DFT results

Compound & Symmetry & Functional & Result & lab value \\
\hline
o-Zr$_3$N$_4$ & - & hybrid DFT (HSE06) & calculated smallest valence-to-conduction band separation at the same k-point 1.98 eV; calculated SOC-corrected band gap 1.98 eV & band gap = 1.8 eV (optical absorption); Zr3N4 (cubic Th3P4 type, I-43d): band gap = 1.6 eV (direct; spectroscopy combined with theory, soft X-ray spectroscopy) \\
(NO2)8Pd(AsF6)7F6 & P-1 & r²SCAN+rVV10 & modulus of elasticity in shear 12 GPa; elastic modulus 30 GPa & - \\